With DFT-HSE06, we obtain for VTe (P4/nmm, no. 129) a theoretical band gap of 0.43 eV.
With DFT-HSE06, we obtain for La2Mo3O12 (C2/c) a volume of 15.3 Å³/atom. Measurements on La2Mo3O12 (C2/c) find a volume of 15.21 Å³/atom (diffraction).
With DFT-r2SCAN, we obtain for NiSO₄ (Cmcm, no. 63) a shear modulus of 60 GPa and a Young's modulus of 148 GPa.
With DFT-r2SCAN, we obtain for Nb₈Ba₅TlKO₂₆ (C2/m, no. 12) a volume of 15.6 Å³/atom.